First-principles data

GGA-PBEsol gives ThB2C (R-3m) a bulk modulus of 192 GPa.
r²SCAN predicts that a neutral O vacancy in CoRh2O4 (Fd-3m) has a M_tot(with vacancy) − M_tot(pristine) of 0.00 Bohr magnetons.
GGA-PBEsol gives TaTe4 (P4/mcc) a crystallographic density Dx of 8.02 g cm⁻³, an energy relative to competing phases of 12 meV atom⁻¹ and a density of states at the Fermi energy of 0.32 per eV per atom.
r2SCAN+rVV10 gives lithium aluminum selenide (Pna2₁, No. 33) a flatness of the Wulff construction of 1.1 and a Wulff-averaged surface energy of 0.65 J/m2.
r²SCAN predicts that the (010) surface of BaPbBi₄Nb₄O₁₈ (Amm2, No. 38) has a surface energy of 1.1 J/m2.
r2SCAN+rVV10 predicts that CuGeAsTe (I212121) has a modulus of elasticity in shear of 34 GPa and a modulus of elasticity of 87 GPa.
r²SCAN gives the (112̄1) surface of Fe2P-type Pd₂Ge (remark: on the second side of (11−21), next to Pd) a r2SCAN activation energy for dissociation of adsorbed H₂S of 0.20 eV, a H₂S dissociated-state energy with the fragments next to each other (r2SCAN meta-GGA) of -1.39 eV and a r2SCAN transition-state energy for H₂S dissociation of -0.637 eV.
r2SCAN+rVV10 predicts that the (010) surface of AgInW2O8 (P2/c) has a semilocal EA of 3.94 eV and a semilocal ionisation potential IP = E_vac − EV of 6.25 eV.
In experiments on Rh2CuSn (Fm-3m), the volume is 14.51 Å³/atom (diffraction). r²SCAN gives Heusler Rh₂CuSn (Fm3̄m, No. 225) a cell volume per atom of 15 Å^3/atom.
r²SCAN predicts that Er₄CuS₃ (Cmmm, No. 65) has a bulk modulus of 89 GPa.
HSE predicts that BaSrCaMoO₆ (F4̄3m, No. 216) has a calculated direct gap Eg^dir of 3.58 eV, a calculated electronic band gap Eg with SOC included of 3.51 eV, a crystallographic density Dx of 5.30 g cm⁻³ and an energy relative to competing phases of 37 meV atom⁻¹.
r²SCAN predicts that Ru₅Rh (Cm, No. 8) has a formation energy of 0.0 eV atom⁻¹.
r2SCANh predicts that In₇Ga₂₄AlN₃₂ (P4̄3m, No. 215) has a cell volume per atom of 12 Å^3/atom.
r2SCAN+rVV10 gives ThCuPO (P4/nmm, No. 129) a formation energy of -2.2 eV atom⁻¹.
r²SCAN gives Y₂Cu₂Ge₃ (Cmcm, No. 63) a formation energy of -0.7 eV atom⁻¹.
r²SCAN gives the (001) surface of Sr3Zn2Bi4 (C2/m) a r²SCAN adsorption energy E_ads of molecularly adsorbed H₂ of -0.08 eV.